Formula	Space group	System	experiment	Theory	Result
BaNCTeCl	P2$_{1}$/m	-	-	GGA-PBE	mean electron mass 1.64 m_e
4H-silicon carbide	-	+4.5% (0001) biaxial strain	unstrained SiC (4H, P63mc): band gap = 3.2 eV (300 K)	GW (G₀W₀@PBEsol)	calculated band gap 2.60 eV
titanium orthosilicate	Pnc2	ε$_{biax}$ = -3% in the (001) plane, all other strains zero	-	r²SCAN	mean electron mass 2.27 m_e
BaNa2S2	P-3m1	-	-	r2SCAN+D3(BJ)	lowest optical phonon at the zone centre (negative if imaginary) 108.6 cm⁻¹
tin monoxide	Pmn2$_{1}$	-	SnO (P4/nmm): refractive index = 2.78 (at 589 nm)	PBE+D3(BJ)	lowest optical phonon at the zone centre (negative if imaginary) 95.76 cm⁻¹; mean electronic relative permittivity 7.473; long-wavelength refractive index (mean over directions) 2.734
enargite-type copper thiophosphate	-	-	a = 7.289, b = 6.334, c = 6.083 Å (single crystal, 296 K, single-crystal XRD, on the paper's own axes)	GGA-PBEsol	lattice constant a 7.163 Å; lattice constant b 6.238 Å; lattice constant c 5.990 Å; density 4.341 g/cm³; mean distance to the nearest neighbour 2.151 Å
Sc2In3AlN6	Fmmm	Fmmm order with 67% unlike pairs	-	r²SCAN	volume 11.6 Å³/atom
WRu$_{3}$O$_{8}$	Pmmm	+1% (001) biaxial strain	-	r²SCAN	volume 10.9 Å³/atom